Calculated properties

Compound & Symmetry & Case & expt. & Theory & Result \\
\hline
Hg2SSe & Cm & - & - & PET-OMAD-S (machine-learned potential) & lowest optical phonon at the zone centre (negative if imaginary) 16.54 cm⁻¹ \\
h-BN & P63/mmc & -1.2% biaxial strain in the (0001) plane & unstrained BN (P63/mmc): a = 2.504, c = 6.66 Å; unstrained BN (hexagonal, P63/mmc): density 2.25 g/cm³ (theoretical) & rev-vdW-DF2 & lattice constant a 2.480 Å; lattice constant c 6.535 Å; density 2.368 g/cm³; mean distance to the nearest neighbour 1.432 Å; shortest distance from B to its first shell of neighbours 1.432 Å; longest distance from B to its first shell of neighbours 1.432 Å \\